Computed values

We ran GGA-PBE on monoclinic Ni-Ag compound NiAg4 (C2/m, No. 12) and found that its density of states within about 0.4 eV of the Fermi energy is 0.515 states/eV per atom.
We ran HSE06+SOC on trigonal zirconium(IV) selenide (ZrSe2) (P-3m1, No. 164) and found that its computed Eg (direct) is 1.498 eV. When it is measured, the smallest direct gap is 1.61 eV.